Within r2SCAN, MgIn2HfO6 in P-3m1 (remark: without LO-TO splitting) is found to have a maximum zone-center phonon frequency (no LO-TO splitting) of 687 cm^-1.
Bi1 Ge1 Sb1 Se4 in I-4m2 was studied in LDA, where its E_f equals -0.2 eV per atom.
Ge1 Si10 Sn1 in Cm (+2.25% shear strain between [001] and [010]) was studied in PBE0@PBE, where its calculated smallest valence-to-conduction band gap at the same k-point equals 1.665 eV.
Within PBE0@PBE, cubic CsCdCl3 in Pm-3m is found to have a calculated smallest valence-to-conduction band gap at the same k-point of 4.501 eV. In the lab, CsCdCl3 (P63/mmc) shows an optical gap of 4.75 eV (optical absorption).
TiGaSb in Fdd2 was studied in LDA, where its calculated VBM–CBM gap equals 0.0 eV.
Within PBE+D3(BJ), Se2 Sn1 Te2 Zr1 in P2/m is found to have an E_f of -0.6 eV per atom.
SrHfO3 (strontium hafnium oxide) in P4/mbm (-4.5% biaxial strain in the (110) plane) was studied in PBE, where its calculated smallest valence-to-conduction band gap at the same k-point equals 3.609 eV. Experimentally, SrHfO3 (Pnma) has a band gap of 6.1 eV (film, spectroscopic ellipsometry).
Within PBE, Ag3 Ge2 Zn3 in Pmm2 is found to have an electronic density of states near the Fermi level (within about 0.2 eV) of 0.348 states/eV per atom.
Within GLLB-SC, ordered Sc0.25Al0.75N in Pm-3m (+3% uniaxial strain along [110]) is found to have a calculated VBM–CBM gap of 3.9 eV.
In (indium metal) in Pm-3m was studied in PBEsol, where its electronic density of states near the Fermi level (within about 0.2 eV) equals 0.534 states/eV per atom, its average Fermi velocity equals 13.46 10⁵ m/s, its C11 equals 91.23 GPa, its C12 equals 13.23 GPa and its C44 equals -6.29 GPa.
Cd3 Pb1 Se4 in Cm (-1.2% biaxial strain in the (100) plane) was studied in LDA (remark: doubtful: the k-points may have missed a band edge, or a crossing of bands), where its effective mass of electrons equals 0.30 m0.
IrNiGeSi in Pmc21 (+3.6% uniaxial strain along [001]) was studied in PBEsol, where its calculated VBM–CBM gap equals 0.0 eV.
Al4 C6 Hf3 in R-3m (-0.75% biaxial strain in the (0001) plane) was studied in PBEsol (remark: doubtful: the k-mesh, or the interpolation on it, may be too coarse), where its electronic density of states near the Fermi level (within about 0.4 eV) equals 0.140 states/eV per atom.
Ni3 Pd2 Pt1 Si3 in Pm (-1% biaxial strain in the (001) plane) was studied in optB88-vdW, where its V/N equals 13 Å³/atom.
Al1 As2 Ga1 In2 P2 in P1 was studied in HSE06@PBE, where its calculated VBM–CBM gap equals 1.2 eV.
Within PBEsol, Ni1 Sb1 Se4 in P2/m (+0.75% biaxial strain in the (001) plane) is found to have an a of 5.170 angstrom, a b-axis length of 3.752 angstrom, a length of lattice vector c of 6.471 angstrom, a volumetric mass density of 6.568 g/cc, a mean nearest-neighbor separation of 2.491 angstrom and a minimum first-shell distance around Ni of 2.425 angstrom.
Within PET-MAD-S 1.6 (machine-learned potential), Bi2 Ca1 Pd4 Zr1 in R-3m (+1.5% biaxial strain in the (0001) plane, other dimensions held) is found to have an energy relative to the unstrained structure of 5.641 meV/atom and an average in-plane normal stress (+ tensile, − compressive) of 2.883 GPa.
Within rev-vdW-DF2, Br1 Ga1 S1 in Pmmn is found to have a V/N of 23 Å³/atom.
Within PBE, Al1 O6 Ru1 Sc2 in I4/m is found to have a volumetric mass density of 5.016 g/cc, a mean nearest-neighbor separation of 1.935 angstrom, an a of 5.293 angstrom, a length of lattice vector c of 7.421 angstrom and a mean distance between the scandium site and the 8 closest atoms of 2.439 angstrom.
2H-carborundum in P63mc (started as wurtzite) was studied in r2SCAN, where its polycrystalline shear modulus in the Voigt-Reuss-Hill approximation equals 202.4 GPa, its E_Hill equals 468.5 GPa, its C11 equals 535.6 GPa, its C12 equals 105.9 GPa and its C13 equals 47.49 GPa. In experiments on SiC (phase not stated), the shear modulus is 168 GPa (298 K). In experiments on SiC (α, P63mc), the Young's modulus is 414 GPa (ceramic).
half-Heusler yttrium platinum bismuth was studied in PET-OMat-S (machine-learned potential), where its polycrystalline shear modulus in the Voigt-Reuss-Hill approximation equals 42.44 GPa, its E_Hill equals 108.0 GPa, its C11 equals 130.6 GPa, its C12 equals 53.72 GPa, its C44 equals 45.33 GPa and its Voigt-Reuss-Hill Poisson ratio ν_VRH equals 0.273.
Within MEAM (force field), Co1 Ni3 in R-3m (-1.5% uniaxial strain along [0001]) is found to have an energy relative to the unstrained structure of 2.287 meV/atom and a σ (uniaxial, tension positive) of -4.465 GPa.
Within SevenNet-0+D3(BJ) (machine-learned potential), Al2 Ga1 In4 P7 in R3m is found to have a polycrystalline shear modulus in the Voigt-Reuss-Hill approximation of 26.46 GPa, an E_Hill of 70.70 GPa, a C11 of 110.4 GPa, a C12 of 54.37 GPa, a C13 of 49.56 GPa and a C33 of 118.9 GPa.
Within GW (G₀W₀@PBE), ordered Mg0.5Zn0.5O in P3m1 (+1.5% biaxial strain in the (0001) plane) is found to have a calculated smallest valence-to-conduction band gap at the same k-point of 3.382 eV. In experiments on Mg0.5Zn0.5O (alloy, P63mc), the band gap is 4.5 eV (film).
Within revPBE, rutile niobium(IV) oxide (at 8 GPa) is found to have an electronic density of states near the Fermi level (within about 0.2 eV) of 0.501 states/eV per atom.
Ag3 In1 O2 in Cmme (at 8 GPa) was studied in r2SCAN, where its a equals 6.165 angstrom, its b-axis length equals 8.375 angstrom, its length of lattice vector c equals 7.285 angstrom, its volumetric mass density equals 8.308 g/cc, its mean nearest-neighbor separation equals 2.117 angstrom and its minimum first-shell distance around Ag equals 2.099 angstrom.
Within PBEsol, rock-salt thallium monobromide in Fm-3m is found to have an average high-frequency dielectric constant of 5.427, a mean long-wavelength refractive index of 2.330 and a birefringence Δn (ne − no) of 0.000. Experimentally, TlBr (Pm-3m) has an electronic permittivity of 5.34 (290 K) and a refractive index of 2.35 (at 5000 nm).
Si2N2O (disilicon dinitride oxide) in Cmc21 (+1% biaxial strain in the (100) plane) was studied in PBEsol, where its hole effective mass mh* harmonically averaged over directions equals 2.260 m0, its energy relative to the unstrained structure equals 1.931 meV/atom and its average in-plane normal stress (+ tensile, − compressive) equals 2.810 GPa.
A two-dimensional structure of CdI2 (cadmium diiodide) was studied in HSE06, where its calculated VBM–CBM gap equals 3.5 eV.
Within PBEsol, C2 Hf1 N2 Ti3 in Pmm2 is found to have an a of 3.074 angstrom, a b-axis length of 4.318 angstrom, a length of lattice vector c of 6.158 angstrom, a volumetric mass density of 7.601 g/cc and a mean nearest-neighbor separation of 2.139 angstrom.
Within LDA, Ge3 Hf3 N8 in P-6 (remark: doubtful: it includes the strain energy of another functional's geometry) is found to have an E_f of -1.0 eV per atom.
Within PBE, Re1 Ru1 V2 in Fm-3m is found to have an electronic density of states near the Fermi level (within about 0.2 eV) of 0.980 states/eV per atom.